crystal	space group	case	functional	remark	result
TbBiSe$_{3}$	R3m	-	HSE	4f levels left out	computed smallest direct band-gap energy E$_{g}$,dir 1.63 eV
Cu$_{5}$Al$_{3}$	Cmmm	-	r²SCAN	-	rigidity modulus 55 GPa; E-modulus 146 GPa
Sc$_{5}$Ni$_{4}$Ge$_{6}$	Immm	-	r²SCAN	-	elongation of the crystal's equilibrium form 1.2; particle flatness (Wulff model) 1.02; fractional area of the dominant set of symmetry-equivalent faces on the Wulff polyhedron 28 %; weighted surface energy of the Wulff shape 1.465 J m⁻²; nanoparticle formation energy (size 5 nm) -0.606 eV per atom; equilibrium crystal shape (ECS) sphericity Ψ 0.95
BaPt2Al	Pnma	-	r²SCAN	-	formation energy per atom -0.85 eV per atom
Ti$_{5}$NbC$_{3}$	C2/m	-	r²SCAN	-	surface energy of the easiest face's energetically favored termination at the upper limit of the C chemical potential 2.28 J m⁻²
TbFeSi$_{2}$	P2$_{1}$/m	-	r²SCAN	-	bulk elastic modulus 105 GPa
Ca$_{2}$TiWO$_{6}$	P2$_{1}$/c	-	r2SCANh	-	formation energy per atom -3.01 eV per atom
ilmenite LiNbO$_{3}$	-	Na$_{\mathrm{i}}$ center	the study of a defect in HSE06 (with r2SCAN's lattice and size correction)	-	E$_{C}$ − E$_{D}$ (HSE06) 0.93 eV; defect acceptor charge transition level (CTL) relative to E$_{V}$ from the HSE06 hybrid functional 5.16 eV; deepest defect level from the nearest band edge (HSE06) 0.93 eV
ZnBeTe$_{2}$	P$\bar{4}$m2	-	r2SCAN+rVV10	-	formation energy per atom -0.48 eV per atom
Mg4NiPb	Immm	-	r²SCAN	-	net magnetic moment μ 0.00 μ_B/atom
Sr$_{3}$Ni$_{2}$Ga$_{9}$	Immm	-	r2SCAN+rVV10	-	density 6.13 g/cc; formation energy with respect to competing phases 109 meV per atom; cohesive energy E$_{c}$ 3.50 eV per atom; total DOS at the Fermi energy 0.43 per eV per atom
BiAs	R3m	neutral Bi vacancy	r2SCAN+rVV10	-	M$_{tot}$(with vacancy) − M$_{tot}$(pristine) 0.54 Bohr magnetons
Ti$_{6}$Pd$_{7}$Al$_{16}$	Fm$\bar{3}$m	-	r2SCAN+rVV10	-	rigidity modulus 78 GPa; E-modulus 197 GPa
Zn$_{7}$Ni$_{8}$CrO$_{16}$	C2/m	-	r2SCAN+U	-	density 6.74 g/cc; formation energy with respect to competing phases 111 meV per atom
NiZnSb	F-43m	interstitial S	r²SCAN	with the framework broken	E$_{b}$ of one added S atom -2.00 eV
La$_{2}$N$_{2}$S	C2/c	-	r²SCAN	-	net magnetic moment μ 0.00 μ_B/atom
(112) Ti$_{4}$ZnGa$_{11}$ surface	P4mm	-	r²SCAN	-	surface formation energy 1.30 J m⁻²
MgZnS2	P-4m2	-	a hybrid's calculation of manganese's light (HSE06 ΔSCF on r2SCAN+U's structure, scaled to measurement)	-	Mn²⁺ emission energy 2.16 eV
MgHfO$_{3}$	R$\bar{3}$	-	G₀W₀@r2SCAN, before the exciton	-	computed E$_{g}$ (G0W0, no excitonic correction) 7.62 eV
(010) Si$_{2}$Se surface	Cmcm	-	r²SCAN	-	valence band maximum below the vacuum level 4.86 eV
MgGaF5	C2/c	-	r²SCAN	-	net magnetic moment μ 0.00 μ_B/atom
Al$_{2}$GeTe	I$\bar{4}$2d	neutral V$_{\mathrm{Al}}$ center	r2SCAN with the RPA's correction	-	RPA-corrected aluminum vacancy formation energy 2.79 eV
Ca$_{2}$MoO$_{4}$	Pbca	-	HSE	-	computed smallest direct band-gap energy E$_{g}$,dir 1.75 eV; bandgap calculated with spin–orbit coupling (SOC) 1.68 eV
3R-AgScO$_{2}$	-	-	HSE	-	minimum direct CB1–CB2 splitting near the CBM (HSE06, up to 5 eV) 2.35 eV